compound; symmetry; case; method; remark; mean atomic volume [Å^3/atom]; experiment
Ti4AlGeC2; P-6m2; -; mBEEF; -; 13; -
Pd5Sn2; P4/mmm; -; r2SCAN; -; 17; -
ScGeTe4; Cmc21; at 1.5 GPa; vdW-DF3-opt2; -; 28; -
BaMnSb2; P4/nmm; -; LDA; -; 28; BaMnSb2 (I4/mmm): volume = 31.22 Å³/atom (diffraction)
C5H6N2S5; P-1; -; HSE06+D3; -; 15; -
Ti3FePdNi3; P4mm; -; r2SCAN; doubtful; 13; -
CaIr2Sn7; I4/mmm; -; HSE06; -; 23; -
MnFe5Ni6; Cmmm; -; MEAM (force field); -; 12; -
strontium iron niobate; C2/m; -; r²SCAN+rVV10; not the ground state; 12; -
Li4OBr2; I4/mmm; +1% biaxial strain in the (110) plane; r²SCAN-L; -; 15; -
SnGe3S4; Pmmm; -; PBEsol; -; 20; -
OsNi4; Immm; -; PBEsol; -; 11; -
inverse Heusler Fe2CoGe; -; +2% equibiaxial strain in (110); LDA; -; 11; -
Ta2TiNb12; I4/m; -1.5% uniaxial strain parallel to [001]; r2SCAN; -; 18; -
MnPtCo3Ni3; Amm2; +1% equibiaxial strain in (010); PBEsol; -; 11; -
Sc4TiAsTe2; P2/m; -; PET-OMat-S (machine-learned potential); not the ground state; 24; -
Sr2HfZrSb4; P2/m; -; PET-MAD-S 1.6 (machine-learned potential); -; 30; -
AuZn2Ge; P4/mmm; -; PBEsol; -; 16; -
MgCu2SiTe4; I-42m; -; HSE06; -; 28; -
HfCo2NiSi5; P3m1; -; GFN1-xTB (tight binding); -; 15; -
In4NP2Sb; Pm; -; r2SCAN; -; 25; -
AgAsF4; Pmn21; -; LDA; -; 12; -
ZrRuCoGa; F-43m; -; PET-OMat-S (machine-learned potential); -; 15; -
Rb2Sc2As2S; I4/mmm; -; PBEsol; -; 28; -
Ca2ZnNSb; P21/m; -0.5% equibiaxial strain in (100); r2SCAN; -; 22; -
Ba2GaFe3O8; P3; -; PBEsol; not the ground state; 16; -
Ca4RhIn3; Pmm2; -; r2SCAN; -; 28; -
Ba3HfZr2Sb6; C2/m; -; SevenNet-0 (machine-learned potential); -; 33; -
Sn9Si7; P3m1; -1.5% equibiaxial strain in (0001); PBEsol; -; 27; -
YPdAl5; P4/mmm; -0.5% uniaxial strain parallel to [100]; r²SCAN+D3(BJ)-ATM; -; 18; -
VCo3; Pm-3m; +3% biaxial strain in the (111) plane; PET-MAD-S 1.6 (machine-learned potential); -; 11; unstrained VCo3 (P6/mmm): volume = 11.21 Å³/atom (diffraction)
In2Al3PAs4; Imm2; -; MACE-MPA-0+D3(BJ) (machine-learned potential); -; 24; -